First-principles data

Formula	Space group	System	Method	Remark	Highest-frequency Γ mode without LO–TO splitting [cm-1]	experiment
VYO4	#141	+3% [001]/[100] shear strain	MACE-MPA-0+D3(BJ) (machine-learned potential)	without LO-TO splitting	882	unstrained VYO4 (I41/amd): highest zone-centre phonon 891 cm⁻¹ (powder, FT-Raman)
In2BaP2	#194	-	PBEsol	without LO-TO splitting	263	-
Al2Na2OSe3	#5	-	HISS	without LO-TO splitting	815	-
AlMgY2	#123	-	PET-OMAD-S (machine-learned potential)	without LO-TO splitting	236	-
MoTa2CN2	#40	-	SevenNet-l3i5 (machine-learned potential)	without LO-TO splitting	719	-
HfPdAl2	P4/mmm	-	rev-vdW-DF2	without LO-TO splitting	320	-
Au2Cs3I	#71	at the lattice parameters of Cs3Au2Br	r²SCAN	without LO-TO splitting	101	-
Zn3NCl2I	#6	-	r²SCAN	without LO-TO splitting	597	-
Cu2Te2S	C2/m	-1.5% biaxial strain in the (001) plane	r²SCAN	without LO-TO splitting	294	-
Zr2HfO	#65	-	MACE-MPA-0 (machine-learned potential)	without LO-TO splitting	419	-
CaAl2S4	I422	-	HSE06	without LO-TO splitting	522	-
Sr3GeO5	#215	-	PBEsol	without LO-TO splitting	739	-